Simulation summary

Compound & Space group & System & Functional & Atomic volume [Å³/atom] & experimental value \\
\hline
WMo & Cmmm & -1% biaxial strain in the (100) plane & EAM (force field) & 15.6 & - \\
InGaN$_{2}$ & P6$_{3}$mc & at 8 GPa & SevenNet-0 (machine-learned potential) & 12.4 & - \\
Mo$_{3}$SnS$_{5}$Se$_{3}$ & P3m1 & - & PET-OMAD-S+D3(BJ) (machine-learned potential) & 18.1 & - \\
Mn8PdSi2Sb4 & I-42m & - & DFT-PBE & 15.4 & - \\
perite PbBiO$_{2}$Cl & - & -2% biaxial strain in the (100) plane & DFT-PBE & 20.3 & unstrained PbBiO2Cl (Cmcm): volume 19.49 Å³/atom (diffraction) \\
NiAgIn & P3m1 & +2% uniaxial strain along [1-100] & CHGNet 0.3.0 (machine-learned potential) & 16.6 & - \\
TiSi2O6 & C222 & -1% uniaxial strain along [100] & PET-OMat-S+D3(BJ) (machine-learned potential) & 15.7 & - \\
GaAl$_{2}$P$_{3}$ & I$\bar{4}$m2 & - & DFT-PBE & 21.1 & - \\